DFT results

C₈H₄N₂ [P2₁/c, No. 14] by TM → calculated min. direct gap 3.477 eV
GeV₇ [Pm3̄, No. 200] by DFT-HSE06 → min. optical phonon freq. at Γ (imag. as negative) 138.6 1/cm
In7GaAs4Bi4 [Pm], +1% uniaxial strain along [010] by DFT-r2SCAN → calculated Eg 0.0 eV
Mn₃Ti₂W [P4/mmm, No. 123] by BEEF-vdW → mean atomic volume 13 Å3/atom
C₃Ge₃Sn₂ [P6̄m2, No. 187] by r2SCAN+rVV10 → mean atomic volume 21 Å3/atom
Al₄CoNi₂Pt [P4mm, No. 99] by DFT-r2SCAN → formation energy -0.7 eV/atom
SrHg2Ga2 [P4/nmm], on the lattice of SrAu2Ga2 by DFT (LDA) → average DOS within approximately ±0.2 eV of the Fermi level 0.365 states/eV per atom
Hg2Zn3Se4Te [R3m], at 6 GPa by DFT-HSE06 → mean atomic volume 24 Å3/atom
MnAg2Sn [Fm-3m] by PET-OMat-S (machine-learned potential) → min. optical phonon freq. at Γ (imag. as negative) 95.27 1/cm
Ni₅Si [P6̄2m, No. 189], +2.25% uniaxial strain parallel to [112̄0] by DFT-r2SCAN → calculated Eg 0.0 eV
Ag₂Si₂Zn [C2/m, No. 12] by DFT-HSE06 → mean atomic volume 18 Å3/atom
Sn3S [Pmm2], +3% biaxial strain in the (001) plane, other dimensions held by DFT-HSE06 → calculated Eg 0.0 eV
HfSiC2 [Pmm2] by rev-vdW-DF2 (remark: doubtful) → average Fermi velocity 5.804 10⁵ m/s
Ca₂CoCuO₄ [Immm, No. 71], ordered Immm structure with 100% unlike-atom pairs by r2SCAN+rVV10 → average DOS within approximately ±0.4 eV of the Fermi level 0.281 states/eV per atom, spin polarisation of the electronic states near the Fermi level -94.14 %, highest spin magnetic moment among all atomic sites 2.364 Bohr magnetons
AlInTe₂ [R3m, No. 160] by DFT (LDA) (remark: doubtful: it includes the strain energy of another functional's geometry) → formation energy -0.3 eV/atom
Pt4AgPdGe2 [Cm] by HSE12s+SOC → average DOS within approximately ±0.2 eV of the Fermi level 0.293 states/eV per atom
MgAlInSiO6 [R3] by BEEF-vdW → mean atomic volume 10 Å3/atom
ZrRuMnAl [F-43m] by DFT-PBEsol → μ_orb of the most magnetic element 0.070 Bohr magnetons
C₈H₅ClP₄ [P1̄, No. 2] by r2SCAN+D3(BJ) → calculated min. direct gap 1.481 eV
VSi2C3 [Cmc21] by PET-OMat-S (machine-learned potential) → formation energy 0.0 eV/atom
Mn2FeCoC4 [I-4], on the lattice of Mn2FeCoN4 by BEEF-vdW → net spin moment 0.1 μB/atom
TaIr [Pmma] by HSEsol+SOC → average DOS within approximately ±0.4 eV of the Fermi level 0.634 states/eV per atom
OSn [Cmc2₁, No. 36] by rVV10 → mean atomic volume 19 Å3/atom [experiment: volume = 19.88 Å³/atom (diffraction)]
AlGaNa₂S₄ [C2, No. 5] by DFT (LDA) → hole effective mass (harmonic mean over directions) 0.751 m_e